Pb$_{11}$GaSn$_4$Te$_{16}$ [Cm] / HSEsol / volume: 32 Å³/atom
La$_9$Co$_2$Pb$_3$ [P$\bar{3}$m1] / r²SCAN / density: 7.60 g/cm³ / energy above competing phases: 22 meV/atom / cohesive energy: 4.26 eV/atom / states at Fermi level: 0.79 per eV per atom
Ag$_{16}$PtSn$_7$Te$_{16}$Se$_8$ [Pm] / r2SCAN+rVV10 / energy of formation: -0.1 eV/atom
Rb$_2$EuF$_5$ [Pnma] / r²SCAN (remark: the magnetic order is undecided) / largest atomic moment: 5.88 μB / magnetisation: 0.00 T / lead of parallel spins over the best other order: 0.0 meV per magnetic atom
Tl$_2$Ca$_3$Cl$_8$ [C2/m] / the study of doping limits (r2SCAN, against HSE06's band edges) / p-type doping limit above the valence-band top: 0.93 eV
InRh$_2$S$_4$ [Fd$\bar{3}$m], neutral Rh-site vacancy / r²SCAN / change of the net moment by a vacancy: 0.00 μB
YRh$_5$(10$\bar{1}$0) [P6/mmm] / r²SCAN / surface energy: 1.9 J/m2
Y$_{16}$Si$_{31}$P [Fmm2] / r²SCAN / calculated band gap: 0.0 eV
Hf$_3$Ni$_3$Sb$_4$ [I$\bar{4}$3d] / GGA-PBEsol / calculated least direct gap: 0.78 eV
Cu11V6O26 [P-1] / r2SCAN+U / net moment: 0.0 μB/atom
La7Cu16InO32 [C2], (20-1) surface / r²SCAN (remark: may be polar) / surface energy: 1.2 J/m2
InSb3Se6 [R3m] / HSE06+D3 / volume: 25 Å³/atom
stannite CuZn2InS4 [I-42m] / r²SCAN / net moment: 0.0 μB/atom
HfSnO$_4$ [P2/c], carriers: electrons / HSE / electron mass in HSE06, in the lightest direction: 0.39 mₑ / electron mass in HSE06, in the heaviest direction: 0.84 mₑ / assured density-of-states mass of the electrons in HSE06: 0.48 mₑ / complexity factor of the electrons in HSE06: 1 / assured complexity factor of the electrons in HSE06: 1 / least vertical distance from the electrons' band to the next, near its edge, in HSE06: 1.23 eV
Cs$_3$YTe$_3$ [C2/m] / TASK / calculated excess of the least direct gap over the band gap in TASK: 0.01 eV
MgZn2O3 [Cmc21], (110) surface / r2SCAN+rVV10 / surface energy: 1.4 J/m2
AlTi$_4$N$_3$(10$\bar{1}$0) [P6$_3$/mmc] / r²SCAN / surface energy: 1.9 J/m2
Pt$_5$Be$_3$(1 0 2) [P4/mmm] / r²SCAN / work function: 5.0 eV
CuMnGaS3 [Cm] / HSE / calculated least direct gap: 2.10 eV
Sc$_{31}$MoAg$_{32}$ [Im$\bar{3}$m] / r²SCAN / energy of formation: -0.2 eV/atom
Ca$_2$ZrO$_4$ [Pbam] / PBEsol ΔSCF, scaled to measurement / estimated energy of Ce³⁺'s lowest 4f-5d absorption: 2.81 eV
wolframite InTaO4 [P2/c] / HSE / calculated least direct gap: 5.49 eV
Cd$_2$Si$_2$BiP$_3$(2 0 1) [C2] / r2SCAN+rVV10 / surface energy: 0.7 J/m2
Cu$_{10}$Cd$_3$Zn$_2$Sn$_5$S$_{20}$ [C2] / r²SCAN / density: 4.70 g/cm³ / energy above competing phases: 7 meV/atom / cohesive energy: 3.56 eV/atom